DFT results

* Na₂MnTeO₆ (R3), collinear AFM, moments changing sign from one (10-11) plane to the next: PBEsol volume per atom 12.0 Å^3/atom
* Na₄Y₂ScInSe₈ (C2/m): MACE-MPA-0 (machine-learned potential) volume per atom 25.2 Å^3/atom
* HfS2 (P42/nmc): r2SCAN volume per atom 20.5 Å^3/atom
* Ti4CoGa3 (P4/mmm): r²SCAN+rVV10 volume per atom 14.6 Å^3/atom
* cubic Pt₃Al, -1.6% equibiaxial strain in (110): LDA volume per atom 14.1 Å^3/atom
* Kr (P63/mmc): SevenNet-0+D3(BJ) (machine-learned potential) volume per atom 51.9 Å^3/atom
* HfPo (P6₃/mmc): r²SCAN+SOC volume per atom 25.8 Å^3/atom [experiment: volume 23.95 Å³/atom (diffraction)]
* Ta₈Zn (I4/mmm): PET-OMAD-S (machine-learned potential) volume per atom 17.3 Å^3/atom
* C₃ClBrTe₃ (P2₁/c), pressure: 4 GPa: HSE06+D3 volume per atom 22.2 Å^3/atom
* C₇H₁₆F₃NO₃S (P-1): PET-OMAD-S+D3(BJ) (machine-learned potential) volume per atom 9.4 Å^3/atom [experiment: volume 10.01 Å³/atom (173 K, diffraction)]
* ZrFeSb (P6₃mc): PBEsol volume per atom 17.8 Å^3/atom
* TeP2O6F2 (P-3), +2% biaxial strain in the (0001) plane: optPBE-vdW volume per atom 14.8 Å^3/atom
* MoRuCo (P6₃/mmc), +0.75% uniaxial strain parallel to [1-100]: vdW-DF2 volume per atom 14.2 Å^3/atom
* NbNiSi₃ (Cmmm): r²SCAN+rVV10 volume per atom 14.1 Å^3/atom
* SrMg₆Zn₄ (P-6m2): PBEsol volume per atom 20.8 Å^3/atom
* BeMnS₂ (I-42d): LDA volume per atom 15.9 Å^3/atom
* hexagonal La₂O₃: PBEsol volume per atom 16.0 Å^3/atom [experiment: La2O3 (Ia-3): volume 18.62 Å³/atom (diffraction)]
* In4Ga3AlSb8 (P-4m2): PBEsol volume per atom 31.6 Å^3/atom
* C₁₆H₈Br₂N₂O₂ (P2₁/c): r²SCAN+D3(BJ) volume per atom 11.1 Å^3/atom [experiment: volume 11.51 Å³/atom (298 K, diffraction)]
* Fe₅Pb (Cmmm): PBEsol volume per atom 13.0 Å^3/atom
* Mn₃Al₅ (P4/mmm): PET-OMat-S (machine-learned potential) volume per atom 13.2 Å^3/atom
* Si₅C₃ (P-4m2): PBEsol volume per atom 13.1 Å^3/atom
* PbTiSe3 (Pm-3m): PBEsol volume per atom 24.0 Å^3/atom
* CaIrO3-type Ga2O3 (Cmcm): r2SCAN volume per atom 9.3 Å^3/atom [experiment: Ga2O3 (C2/m): volume 10.44 Å³/atom (273 K, diffraction)]
* Nb₂Co₅NiAl₄ (I4/mmm): HSE06 volume per atom 12.0 Å^3/atom
* Cs₄Tl₄Te₄SeS (P-1): PBEsol volume per atom 41.2 Å^3/atom
* Ba3FeSn2O9 (P-3m1), at 2.5 GPa: MS1 volume per atom 13.5 Å^3/atom
* V2SnPt2Te10 (Cm): rVV10 volume per atom 28.3 Å^3/atom
* SiC (P4122): r2SCAN volume per atom 11.1 Å^3/atom [experiment: SiC (R3m): volume 10.33 Å³/atom (diffraction)]
* Fe8Al3 (R-3m), no spin: OFR2 volume per atom 10.8 Å^3/atom
* KNbO₃ (Amm2), pressure: 10 GPa: vdW-DF2 volume per atom 13.0 Å^3/atom [experiment: KNbO3 (Amm2) at ambient pressure: volume 12.94 Å³/atom (diffraction)]
* Zn₄SeTe₂S (Cm), -0.8% uniaxial strain parallel to [001]: optB88-vdW volume per atom 25.1 Å^3/atom